Within SOGGA, CoRuP2 (space group P2_1/m, monoclinic) is found to have an electronic DOS in a window of about ±0.4 eV centered on the Fermi energy of 0.480 states/eV per atom.

Within r²SCAN+SOC, Y3RhSi3 (space group P-1, triclinic) is found to have an electronic DOS in a window of about ±0.4 eV centered on the Fermi energy of 0.548 states/eV per atom.

A bismuth-on-selenium substitution (BiSe) (site 3 of 3) in zirconium triselenide (space group P2_1/m, monoclinic) (Bi doping level: 8.33%) was studied in r²SCAN+D3(BJ), where its length of lattice vector a equals 5.378 angstrom, its length of lattice vector b equals 3.712 angstrom, its unit cell dimension c equals 9.621 angstrom, its ⟨dNN⟩ (dopant site, 4-fold coordination) equals 3.036 angstrom and its ΔV_atom/V_atom equals -0.665 %.

The (010) face of La2Co2Ge2N (space group C2/m, monoclinic) (3.9 Å thick film) was studied in LDA, where its electronic DOS in a window of about ±0.2 eV centered on the Fermi energy equals 0.789 states/eV per atom.

A phosphorus-on-selenium substitution (PSe) in CaCu2Sb2O4Se2 (space group P-1, triclinic) (1/8 substitution) was studied in r²SCAN, where its electronic DOS in a window of about ±0.4 eV centered on the Fermi energy equals 0.322 states/eV per atom.

Within MACE-MPA-0 (machine-learned potential), BaNi2Ge (space group R-3m, rhombohedral) is found to have a V/N of 21.3 Å³/atom.

Within r²SCAN, an yttrium-on-scandium substitution (YSc) in LaScP (space group I4/mmm, tetragonal) (1/10 substitution) is found to have an electronic DOS in a window of about ±0.4 eV centered on the Fermi energy of 1.111 states/eV per atom.

ZrTiSe3Te (space group Pm, monoclinic) was studied in rVV10, where its electronic DOS in a window of about ±0.4 eV centered on the Fermi energy equals 0.384 states/eV per atom.

Within HSE06, the (110) face of Y3Zn2Ga (space group P4/mmm, tetragonal) (9.9 Å thick film) (remark: doubtful: it includes the strain energy of another functional's geometry) is found to have a specific surface energy of 1.16 J m-2.

The (100) face of CdZnO2 (space group Pna2_1, orthorhombic) (11.8 Å thick film) was studied in optPBE-vdW, where its calculated Eg equals 0.46 eV.

The (10-11) face of Cu2SnP2 (space group P-3m1, trigonal) (8.8 Å thick film) was studied in LDA, where its electronic DOS in a window of about ±0.2 eV centered on the Fermi energy equals 0.434 states/eV per atom.

Ba2YAuO6 (space group Fm-3m, cubic) was studied in DD-RSH-CAM, where its calculated largest eigenvalue gap in the neighborhood of the Fermi level equals 4.494 eV and its calculated energy of the lowest unoccupied state relative to the highest occupied state equals 4.494 eV.

Within r²SCAN+rVV10, the neutral tellurium vacancy (VTe) (site 5 of 5) in Ge3Sb2SeTe5 (space group Cm, monoclinic) (supercell of 33 atoms) is found to have a mean outward displacement of first-shell atoms from the defect site of 0.297 angstrom and a largest atomic shift in the host crystal of 0.308 angstrom.

Within r²SCAN, Re substituting for Sr in SrSnO3 (space group Imma) (1 in 8) is found to have a length of lattice vector a of 5.745 angstrom, a length of lattice vector b of 8.065 angstrom, a unit cell dimension c of 5.849 angstrom, a ⟨dNN⟩ (dopant site, 5-fold coordination) of 2.137 angstrom and a ΔV_atom/V_atom of 2.171 %.

The (11-20) face of Ti4GaAlN2 (space group P-6m2, hexagonal) (7.4 Å thick film) was studied in PET-OMAD-S (machine-learned potential), where its specific surface energy equals 2.36 J m-2.

When Gd2O3 (Ia-3) is measured, a = 10.79 Å. Gd2O3 (space group Ia-3) was studied in GGA-PBEsol, where its length of lattice vector a equals 10.72 angstrom.

Within GGA-PBEsol, an antimony-on-phosphorus substitution (SbP) in BaFe2P2O8 (space group R-3, rhombohedral) (1/8 substitution) is found to have a cell spin magnetic moment of 32 μB and a maximum site-projected spin moment of 3.487 μB.

Experimentally, Ru (P63/mmc) has a volume of 13.57 Å³/atom (diffraction). Within GGA-PBEsol, hcp elemental ruthenium is found to have a V/N of 13.3 Å³/atom.

PtAs (space group P-3m1, trigonal) was studied in r²SCAN, where its electronic DOS in a window of about ±0.4 eV centered on the Fermi energy equals 0.390 states/eV per atom.

The (001) face of SrMgGe (space group Pnma, orthorhombic) (4.2 Å thick film) was studied in r²SCAN+D3(BJ), where its specific surface energy equals 0.76 J m-2.

Within r²SCAN+D3(BJ)+SOC, the (11-20) face of LiLuSTe (space group P3m1, trigonal) (12.2 Å thick film) is found to have a specific surface energy of 0.74 J m-2.

Neutral antisite bismuth on the cobalt sublattice (BiCo) in La2CoZnBi (space group P4/mmm, tetragonal) (supercell of 30 atoms) was studied in GGA-PBEsol, where its electronic DOS in a window of about ±0.4 eV centered on the Fermi energy equals 0.436 states/eV per atom.

Nb3Ga2C (space group P4_132, cubic) was studied in r²SCAN, where its length of lattice vector a equals 7.058 angstrom.

Li2BaCd2Ge2 (space group R-3m, rhombohedral) was studied in GGA-PBEsol, where its ΔHf equals -0.43 eV atom⁻¹.

Within rVV10, an ultrathin sheet of ZrTeHI (space group R3m, rhombohedral) (number of layers: 4) is found to have a cleavage energy of 0.54 J m-2.

The neutral indium vacancy (VIn) (site 1 of 5) in Ba2AgIn7 (space group P-4m2, tetragonal) (30-atom supercell, elemental reference states) was studied in PET-OMat-S (machine-learned potential), where its formation enthalpy equals 0.51 eV.

An aluminum-on-indium substitution (AlIn) in La4RhIn (space group C2/c, monoclinic) (1/4 substitution) was studied in GGA-PBEsol, where its electronic DOS in a window of about ±0.4 eV centered on the Fermi energy equals 1.062 states/eV per atom.

GaSn2Bi (space group I-42d, tetragonal) was studied in r²SCAN, where its electronic DOS in a window of about ±0.4 eV centered on the Fermi energy equals 0.124 states/eV per atom, its shear modulus (VRH average) equals 21.36 GPa, its Young's modulus (Voigt–Reuss–Hill average) equals 54.77 GPa, its second-order elastic constant C11 equals 61.71 GPa, its second-order elastic constant C12 equals 32.13 GPa and its second-order elastic constant C13 equals 31.42 GPa.

Fr3FeF6 (space group Fm-3m) was studied in r²SCAN+rVV10, where its magnetization M equals 0.50 μB per atom.

Zr3AlC (space group Cmcm, orthorhombic) was studied in HSE12s, where its calculated Eg equals 0.00 eV.

Within HSE06, Li6LaCeBi4 (space group C2/m) is found to have a maximum site-projected spin moment of 1.013 μB.

Within HSEsol, a neutral copper self-interstitial (Cu_i) in La2Ir4CuGa3 (space group P-4m2, tetragonal) (supercell of 30 atoms) is found to have an electronic DOS in a window of about ±0.4 eV centered on the Fermi energy of 0.308 states/eV per atom.